| formula | space group | system | method | remark | IP [eV] | experiment |
|---|---|---|---|---|---|---|
| zinc-blende CdS | - | (110)-oriented surface, 12.4 Å film | HSE | - | 6.6 | CdS (phase not stated): ionisation energy = 6.7 eV (single crystal, (110) face, 1x1 surface) |
| MgO4Sn3 | Pmm2 | nanosheet, 2 layers | PBE+D3(BJ) | doubtful | 4.8 | - |
| orthorhombic GeS | - | nanosheet, 2 layers | rev-vdW-DF2 | - | 5.1 | GeS (orthorhombic (GeS-type, Pnma)): ionisation energy = 5.7 eV (photoemission) |
| HfO4Si | P4/nbm | (100)-oriented surface, 5.0 Å film | HSE06@PBE | - | 8.8 | - |
| AsB | - | As_B⁰ defect in a sheet, 32-atom cell | r²SCAN | doubtful | 5.4 | - |
| hexagonal La2O3 | P-3m1 | (0001) surface, 18.1 Å film | GGA-PBEsol | - | 5.5 | - |
| Al2GaInN4 | I-4 | (100)-oriented surface, 4.6 Å film | GGA-PBE | - | 4.6 | - |
| CsLiO4Te | I-4 | (100)-oriented surface, 9.1 Å film | HSE06@PBE | - | 8.1 | - |